First-principles data

## SrBr<sub>2</sub> (space group Pnma)
PBEsol ΔSCF results
Stokes shift of Ce(III) luminescence: 0.51 eV

## Si: the Si(001) surface with 6 O added, structure daba5d
Our DFT code (PBEsol) results
energy relative to the starting structure: -0.16 eV

## CeZr<sub>2</sub>O<sub>6</sub> (space group Pmmn)
r²SCAN+rVV10 results
formation enthalpy: -3.73 eV per atom

## chalcopyrite ZnSnP2 (space group I-42d)
HSE06 hybrid DFT results
theoretical band gap: 1.74 eV
measured: band gap = 1.45 eV (chalcopyrite)

## InSnAsO<sub>6</sub> (space group P312), (0001) face
r²SCAN+rVV10 results
ionization energy: 7.89 eV

## CsCl-type ScAg
DFT (PBE) results
formation enthalpy: -0.29 eV per atom
measured: formation enthalpy = -52.5 kJ/mol

## Sr<sub>3</sub>PO<sub>4</sub>N (space group Fmm2)
r²SCAN+U ΔSCF, scaled to measurement results
estimated energy of the first 4f–5d absorption band of Eu²⁺: 2.30 eV

## 7 µm of 3C-AlGa3N4, doped to 1e16 cm⁻³
DFT (PBEsol) results
ΔE vs. binaries: 11.9 meV/atom

## KLaCu<sub>2</sub>Sb<sub>2</sub> (space group P-3m1)
r2SCAN meta-GGA results
mean atomic volume: 27.2 Å3/atom

## LaUO<sub>4</sub> (space group R-3m)
PET-OMat, on slabs that it relaxed and DFT didn't results
mean surface energy γ of the equilibrium morphology, with slab geometries optimised by an ML potential alone: 0.59 J m⁻²
A<sub>hkl</sub>/A<sub>total</sub> of the dominant {hkl} form in the Wulff construction (MLIP-only slab relaxation): 94 %
equilibrium morphology flatness (slabs optimized with a machine-learning force field alone): 1
elongation of the equilibrium crystal shape from slabs relaxed only with a machine-learning interatomic potential: 1.67
Wulff shape sphericity from slabs relaxed only with a machine-learned potential: 0.79

## NaLiMg<sub>2</sub>Cl<sub>6</sub> (space group C2/m), gap: HSE06, wavelength: 589, thickness: 500
r²SCAN with independent particles and HSE06's gap, at long wavelengths results
independent-particle refractive index in the long-wavelength limit: 1.66
long-wavelength birefringence in the independent-particle approximation: 0.014

## Zr<sub>5</sub>Ga<sub>4</sub> (space group P6<sub>3</sub>/mcm), (10-11) face
r2SCAN meta-GGA results
E<sub>surf</sub>: 1.79 J m⁻²

## RbLuO<sub>2</sub> (space group R-3m)
HSE06 hybrid DFT results
theoretical smallest direct gap: 5.14 eV

## CuGaCl<sub>4</sub> (space group P-43n)
DD-r²SCANH with spin-orbit coupling results
bandgap difference (lowest direct − fundamental, DD-r2SCANH): 0.00 eV

## NbOCl<sub>2</sub>F (space group P-1)
r²SCAN+rVV10 results
formation enthalpy: -2.42 eV per atom

## NaNi2P2 (space group I4/mmm), (103) surface, no spin
DFT (PBE) results
E<sub>surf</sub>: 0.67 J m⁻²

## Ra3Pd8 (space group P-4m2), interstitial H
r2SCAN meta-GGA results
single-atom hydrogen binding energy in the host: 0.75 eV
lattice volume expansion due to a single hydrogen interstitial: 7.0 Å³
difference in total cell magnetic moment (with minus without one interstitial H atom): 0.00 μB

## InAlF6 (space group R-3)
r2SCAN meta-GGA results
formation enthalpy: -3.34 eV per atom

## scheelite-type HfGeO<sub>4</sub>
r2SCAN meta-GGA results
formation enthalpy: -2.84 eV per atom

## WON (space group P21/c), (011) surface
r2SCAN meta-GGA results
work function: 4.75 eV

## BaNiGe (space group Pnma), (001) face, without spin polarization
r2SCAN meta-GGA results
E<sub>surf</sub>: 0.56 J m⁻²

## Li<sub>4</sub>SnS<sub>4</sub> (space group I222)
r²SCAN+rVV10 results
energy relative to competing phases: 68 meV/atom

## Lu5Pt2Sb (space group I4/mcm)
r2SCAN meta-GGA results
mean atomic volume: 23.8 Å3/atom

## WMo2S6 (space group Cmcm)
r²SCAN+rVV10 results
calculated density: 5.79 g/cm^3
energy relative to competing phases: -2 meV/atom
cohesive energy: 5.29 eV per atom

## Hf<sub>3</sub>Nb<sub>2</sub>Ga<sub>3</sub> (space group P6<sub>3</sub>/mcm), (21-30) face
r2SCAN meta-GGA results
E<sub>surf</sub>: 2.35 J m⁻²

## PbTeI<sub>2</sub> (space group P2<sub>1</sub>/m)
r²SCAN+rVV10 results
magnetic moment per atom: 0.00 Bohr magnetons per atom

## RbAlGe (space group P4/nmm), (001) surface
r2SCAN meta-GGA results
work function: 1.29 eV

## lithium-doped CuI with a dopant concentration of 10^15 cm⁻³, grown at 250 °C and anion share 0.85
VASP (PBEsol with hybrid band edges) results
log10 hole carrier concentration (cm-3): 18.97
log10(compensating charge concentration [cm^-3]): 16.98

## SiC: 4H-SiC with 1 B and 1 N added, and 1 C removed, structure 15399e
r2SCAN meta-GGA results
energy relative to the starting structure: -3.89 eV

## NbMoO5Br (space group P21)
r²SCAN+rVV10 results
formation enthalpy: -2.23 eV per atom

## HoPdIn (space group P-62m)
r2SCAN meta-GGA results
remark: 4f moments left out
magnetic moment per atom: 0.00 Bohr magnetons per atom

## Σ5(310) grain boundary in niobium with co-segregated carbon and hydrogen
Our DFT code (PBE) results
boundary energy σ<sub>GB</sub>: 0.630 J m⁻²
solute segregation energy ΔE<sub>seg</sub>: -0.644 eV per solute
grain-boundary embrittlement energy E<sub>emb</sub>: -0.187 eV per solute